Calculated properties

crystal  space group  system  theory  remark  top optical phonon [cm⁻¹]  experimental value
SnPbSTe  No. 160  -  GGA-PBE  without LO-TO splitting  223  -
rock-salt calcium monosulfide  -  -  PET-OMat-S (machine-learned potential)  without LO-TO splitting  217  highest zone-centre phonon 232 cm⁻¹ (infrared spectroscopy)
GeTiO3  No. 38  -  GGA-PBEsol  without LO-TO splitting  674  -
zinc-blende InAs  F-43m  -2.4% biaxial strain in the (001) plane  GGA-PBE  without LO-TO splitting  206  unstrained InAs (F-43m): highest zone-centre phonon 215 cm⁻¹ (polycrystal, far-infrared reflectivity)
K2Na2OI2  No. 139  -  SevenNet-l3i5 (machine-learned potential)  without LO-TO splitting  374  -
MgZnNF  P3m1  -  GGA-PBEsol  without LO-TO splitting  646  -
Sc5YN6  P4/mmm  -  vdW-DF-cx  doubtful: differences from other cells or methods may come from unequal k-meshes, smearings or other settings; without LO-TO splitting  613  -
ordered Mo0.5W0.5  No. 123  -  PET-OMat-S (machine-learned potential)  without LO-TO splitting  262  -
ordered Al0.75In0.25N  No. 215  at the lattice parameters of InGa3N4  GGA-PBE  without LO-TO splitting  610  -
La2TiGaO6  No. 123  -  MACE-MPA-0 (machine-learned potential)  without LO-TO splitting  627  -
BiSbCl6  -  nanosheet  PET-OMAD-S (machine-learned potential)  without LO-TO splitting  259  -
HfZrTi2N4  No. 160  -  PET-OMAD-S (machine-learned potential)  without LO-TO splitting  581  -